| compound | space group | case | functional | result | measured |
|---|---|---|---|---|---|
| CoZnB (cobalt zinc boride) | P2<sub>1</sub>/m | - | r²SCAN | cell volume per atom 10 Å3/atom | - |
| B3 N8 P3 | C2 | - | HSE06 | heat of formation -0.6 eV per atom | - |
| LiFeSe<sub>2</sub> (lithium iron selenide) | P-42m | - | r2SCAN+rVV10 | max. atomic moment 3.34 Bohr magnetons; μ<sub>0M</sub> 0.00 T | - |
| Ba<sub>3</sub>Sn<sub>4</sub>Ge<sub>2</sub> (barium tin germanide) | C2/m | (13-1) slab | r²SCAN | work function Φ 3.6 eV | - |
| Cu<sub>4</sub>WO<sub>5</sub> (copper tungsten oxide) | C2 | - | r²SCAN | net magnetic moment μ 0.0 Bohr magnetons per atom | - |
| Pb<sub>11</sub>Mg<sub>18</sub>O<sub>40</sub> (lead magnesium oxide) | C2/m | light: lamp, lifetime: 1, gap: HSE06, bands: semilocal | a photovoltaic cell's simulation (drift-diffusion, with HSE06's gap and AMSET on r2SCAN's bands) | power conversion efficiency under lamp illumination 15.0 %; V<sub>oc</sub> under lamp light 0.88 V; J<sub>sc</sub>/P<sub>in</sub> under the lamp 237 mA/W; fill factor (FF) under the lamp 72 % | - |
| Sm<sub>3</sub>YS<sub>4</sub> (samarium yttrium sulfide) | Pm-3m | - | r²SCAN | heat of formation -2.3 eV per atom | - |
| Bi2 In4 Mn3 Te8 Zn2 | P-3m1 | - | HSE06 | computed band-gap energy 0.0 eV | - |
| Ca<sub>3</sub>Ni<sub>5</sub> intermetallic | P6<sub>3</sub>/mmc | - | r²SCAN | heat of formation -0.1 eV per atom | - |
| YMo<sub>5</sub> intermetallic | F-43m | - | r²SCAN | theoretical density 8.79 g/cc; decomposition energy ΔE<sub>d</sub> (compound minus competing phases) 267 meV atom⁻¹; cohesive energy (E<sub>coh</sub>) 5.11 eV per atom; DOS at the Fermi level 0.64 per eV per atom | - |
| Sr<sub>2</sub>FeH<sub>6</sub> (strontium iron hydride) | Fm-3m | - | HSE06 | computed min. direct gap 3.78 eV | - |
| Nb1 O5 Si1 Yb1 | P-1 | - | r²SCAN | theoretical density 6.30 g/cc; cohesive energy (E<sub>coh</sub>) 6.47 eV per atom; DOS at the Fermi level 0.496 per eV per atom | - |
| Bi<sub>2</sub>CrS<sub>4</sub> (bismuth chromium sulfide) | P2<sub>1</sub>/m | - | r2SCAN+rVV10 | heat of formation -0.6 eV per atom | - |
| CdBe<sub>2</sub>O<sub>3</sub> (cadmium beryllium oxide) | Imm2 | - | r²SCAN | heat of formation -2.3 eV per atom | - |
| As5 Ru1 Si2 Sn1 | P-1 | - | r2SCAN+rVV10 | heat of formation -0.1 eV per atom | - |
| B6 S1 | Pbcm | - | HSE06 | computed min. direct gap 3.77 eV | - |
| ScMoO<sub>2</sub> (scandium molybdenum oxide) | P6<sub>3</sub>/mmc | - | r²SCAN | cell volume per atom 13 Å3/atom | - |
| antimony dioxide (SbO<sub>2</sub>) | C2 | - | G0W0 with spin-orbit coupling | computed band-gap energy 4.6 eV | SbO2 (Pna21): band gap 3.26 eV (powder, UV-vis absorption at room temperature) |
| Ca<sub>5</sub>LaCo<sub>6</sub>N<sub>6</sub> (calcium lanthanum cobalt nitride) | P-4m2 | - | r²SCAN | heat of formation -0.7 eV per atom | - |
| Br2 Mn2 O1 | I4/mmm | - | r2SCAN+U+rVV10 | heat of formation -1.4 eV per atom | - |
| NaTiHg intermetallic | P2<sub>1</sub>/m | - | r²SCAN | theoretical density 6.81 g/cc; decomposition energy ΔE<sub>d</sub> (compound minus competing phases) 53 meV atom⁻¹; cohesive energy (E<sub>coh</sub>) 2.21 eV per atom; DOS at the Fermi level 0.57 per eV per atom | - |
| CuWO3 | R-3c | - | r²SCAN | cell volume per atom 11 Å3/atom | - |
| Cu<sub>2</sub>ZnO<sub>3</sub> (copper zinc oxide) | I-4m2 | - | r2SCAN+U | energy of the lowest non-altermagnetic order relative to the lowest altermagnetic order -9.7 meV per magnetic atom | - |
| diiron nickel tetraoxide (NiFe<sub>2</sub>O<sub>4</sub>) | Imma | - | r2SCAN+U | max. atomic moment 3.96 Bohr magnetons; μ<sub>0M</sub> 0.32 T; min(E<sub>non</sub>-FM) − E<sub>FM</sub> -187.3 meV per magnetic atom | NiFe2O4 (inverse spinel, Fd-3m): ordered moment 4.73 μB (for Fe, octahedral B site, neutron diffraction); NiFe2O4 (spinel, Fd-3m): saturation magnetisation 0.339 T (298 K) |